We ran r2SCAN0 on Zn2GeO4 in I-42m and found that its theoretical energy band gap is 5.06 eV. Measurements on Zn2GeO4 (R-3) find a band gap of 4.68 eV.

When V2IrCu in P4/mmm is calculated with hybrid DFT (HSE06), the theoretical energy band gap is 0.00 eV.

We ran DD-PBE0+SOC on Sr2InBiO6 in C2/m and found that its theoretical energy band gap is 2.40 eV.

We ran r2SCAN+rVV10 on Ba2ZrFeO6 in Fm-3m and found that its theoretical energy band gap is 0.00 eV.

We ran hybrid DFT (HSE06) on CsMgCuSe2 in Cmme and found that its theoretical energy band gap is 3.35 eV.

We ran r2SCAN+D3(BJ) on Ba2SnOS3 in Immm and found that its theoretical energy band gap is 1.11 eV.

We ran DFT (r2SCAN) on Si3C2Ge in Imm2 and found that its theoretical energy band gap is 0.00 eV.

We ran hybrid DFT (HSE06) on Ge2Si3C3 in P3m1 and found that its theoretical energy band gap is 0.00 eV.

We ran M05-2X on HgInGaTe4 in I-4 and found that its theoretical energy band gap is 3.75 eV.

We ran hybrid DFT (HSE06) on SnSi4Ge2C in Pm (+2% biaxial strain in the (001) plane) and found that its theoretical energy band gap is 0.00 eV.

When Ba4BiAsO8 in Cmmm (lattice parameters set to Ba4BiSbO8 values) is calculated with evGW0@PBEsol, the theoretical energy band gap is 2.75 eV.

When Mg5STe4 in I-4 is calculated with SG4, the theoretical energy band gap is 2.30 eV.

When Ti2InN in R3m is calculated with HISS, the theoretical energy band gap is 0.00 eV. In the lab, Ti2InN (Cr2AlC type, P63/mmc) shows a band gap of 0 eV (a metal, no gap).

When GaAl2As3 in I-4m2 is calculated with hybrid DFT (HSE06), the theoretical energy band gap is 2.08 eV.

When GaAl2Sb3 in I-4m2 (at 1 gigapascals) is calculated with PBEsol+D3(BJ), the theoretical energy band gap is 0.75 eV.

We ran HISS on SC16 GaAs and found that its theoretical energy band gap is 0.34 eV. In the lab, GaAs (phase not stated) shows a band gap of 1.4 eV (direct, absorption edge).

We ran r2SCAN+rVV10 on RbAuS2 in P4/mbm and found that its theoretical energy band gap is 1.36 eV.

We ran hybrid DFT (HSE06) on CuIr2 in P-3m1 and found that its theoretical energy band gap is 0.00 eV.

We ran DFT-LDA on Zn4SiGeO8 in F-43m and found that its theoretical energy band gap is 2.00 eV.

We ran DFT-LDA on PbSi3 in P3m1 (on the lattice of SnSi3) and found that its theoretical energy band gap is 0.00 eV.

We ran AM05 on Sc2Ni2Ge in Immm ((010) plane strained biaxially by +1%) and found that its theoretical energy band gap is 0.00 eV.

When NaBiTi2O6 in C2/m is calculated with DD-PBE0, the theoretical energy band gap is 4.73 eV. In experiments on Bi0.5Na0.5TiO3 (rhombohedral perovskite, R3c), the band gap is 3.07 eV (powder, UV-vis absorption).

We ran DFT (PBEsol) on Hf2NbAs in P4/mmm and found that its theoretical energy band gap is 0.00 eV.

We ran PBEsol+D3(BJ) on CaS3 in Aea2 and found that its theoretical energy band gap is 0.58 eV.

When Hg2Ge2P3Sb in C2 is calculated with DFT (r2SCAN), the theoretical energy band gap is 0.00 eV.

We ran SCAN on V2Re in P-3m1 and found that its theoretical energy band gap is 0.00 eV.

When stannite Cu2ZnSnS4 (ε_[100] = +0.75%, uniaxial) is calculated with N12, the theoretical energy band gap is 0.40 eV.

We ran HISS on ZrNiCuAl in F-43m and found that its theoretical energy band gap is 0.00 eV.

When K2ZnO2 in I4/mmm is calculated with DFT (PBEsol), the theoretical energy band gap is 2.12 eV.

When Ir4Co in R-3m is calculated with hybrid DFT (HSE06), the theoretical energy band gap is 0.00 eV.

We ran hybrid DFT (HSE06) on HgPbCl6 in R-3 and found that its theoretical energy band gap is 1.60 eV.

When Ni2AuCd in P4/mmm (+0.5% uniaxial strain along [100]) is calculated with hybrid DFT (HSE06), the theoretical energy band gap is 0.00 eV.